First-principles data

| crystal | symmetry | system | method | remark | volume [Å³ per atom] | measured |
|---|---|---|---|---|---|---|
| hexagonal carborundum (SiC) | P63/mmc | under uniaxial strain of -1% in the [11-20] direction | GGA-PBE | - | 8.4 | unstrained SiC (51-layer polytype, R3m): volume = 10.34 Å³/atom (diffraction) |
| tetragonal HfWTe8 | P422 | (001) plane strained biaxially by -1.5% | GGA-PBE | - | 29.8 | - |
| orthorhombic CoFeB | Ima2 | (001) plane strained biaxially by +1.6% | MACE-MPA-0 (machine-learned potential) | - | 9.0 | - |
| monoclinic AuAgIn3 | C2 | - | GGA-PBEsol | - | 22.1 | - |
| tetragonal In2FeF4 | I4/mmm | - | CHGNet 0.3.0 (machine-learned potential) | - | 17.3 | - |
| tetragonal TaVSe5 | I4mm | under 1.5 GPa pressure | GGA-PBE | - | 36.3 | - |
| Co2Ag3Ru | P2/m | - | PET-OMat-S (machine-learned potential) | - | 15.1 | - |
| Ga2TeSe | P-6m2 | - | PET-OMat-S+D3(BJ) (machine-learned potential) | - | 27.2 | - |
| hexagonal Zn3TlPAs2 | P-6m2 | (0001) plane strained biaxially by +0.5% | r2SCAN meta-GGA | - | 21.8 | - |
| rhombohedral AISe (AgInSe2) | R-3m | under uniaxial strain of +1.6% in the [1-100] direction | GGA-PBEsol | - | 21.8 | unstrained AgInSe2 (I-42d): volume = 27.27 Å³/atom (diffraction) |
| Ti2C | Fd-3m | -1% biaxial strain in the (001) plane | GFN1-xTB (tight binding) | - | 12.6 | - |
| Cs2Mn2Ge2O7 | P-31m | - | PBE+U | - | 14.9 | - |
| monoclinic Zr3TiO6Se2 | Pm | under 6 GPa pressure | MACE-MPA-0+D3(BJ) (machine-learned potential) | - | 14.2 | - |
| trigonal Mo3VS7Se | P3m1 | (0001) plane strained biaxially by -1.5% | rev-vdW-DF2 | - | 17.5 | - |
| orthorhombic cobalt metal (Co) | Cmcm | - | DFT-LDA | - | 10.4 | Co (Fm-3m): volume = 11.17 Å³/atom (diffraction) |
| rhombohedral PtPdNi2 | R3m | - | PET-OMat-S (machine-learned potential) | - | 13.4 | - |
| dyscrasite (Ag3Sb) | Pmm2 | - | r2SCAN meta-GGA | - | 19.7 | volume = 18.93 Å³/atom (diffraction) |
| NaNbO3 | Pm-3m | - | GGA-PBEsol | - | 12.3 | volume = 12.24 Å³/atom (diffraction) |
| tetragonal RbGa3 | I-4m2 | - | SevenNet-0+D3(BJ) (machine-learned potential) | - | 24.8 | - |
| B2 TiRu | - | - | GGA-PBEsol | - | 14.1 | volume = 14.42 Å³/atom (diffraction) |
| cubic Pb2FeBiO6 | Fm-3m | under 4 GPa pressure | r²SCAN+rVV10 | doubtful | 13.0 | - |
| face-centered cubic platinum | - | - | GGA-PBE | - | 15.6 | volume = 15.08 Å³/atom (diffraction) |
| KSrCO3F | P-6m2 | +0.75% uniaxial strain along [0001] | GGA-PBE | - | 17.0 | unstrained KSrCO3F (P-6m2): volume = 16.07 Å³/atom (293 K, diffraction) |
| monoclinic CoPd2NiGe4 | Pm | (001) plane strained biaxially by -1% | GGA-PBE | - | 14.8 | - |
| trigonal Pb3SSeTe | P3m1 | - | DFT-LDA | - | 28.6 | - |
| tetragonal Sr2FeTaO6 | P4/mmm | under uniaxial strain of +1% in the [100] direction | MACE-MPA-0 (machine-learned potential) | - | 13.2 | unstrained Sr2FeTaO6 (P21/c): volume = 12.57 Å³/atom (diffraction) |
| monoclinic Zn6S2SeTe3 | Cm | - | SevenNet-0 (machine-learned potential) | - | 25.3 | - |
| tausonite (strontium titanium trioxide) | - | under 4.5 GPa pressure | r2SCAN meta-GGA | - | 11.7 | SrTiO3 (Pm-3m) at ambient pressure: volume = 11.91 Å³/atom (diffraction) |
| tetragonal stannous selenide (SnSe) | I4/mmm | - | DFT-LDA | - | 26.1 | SnSe (Fm-3m): volume = 27.27 Å³/atom (diffraction) |
| trigonal GaAl5P3As3 | P3m1 | under 1 GPa pressure | GFN1-xTB (tight binding) | - | 21.4 | - |
| orthorhombic HfZr2TiO8 | C222 | under uniaxial strain of +0.8% in the [001] direction | GGA-PBEsol | - | 13.4 | - |
| tetragonal SrNi2Ge2 | I4/mmm | under uniaxial strain of +3% in the [001] direction | GGA-PBE | - | 18.5 | - |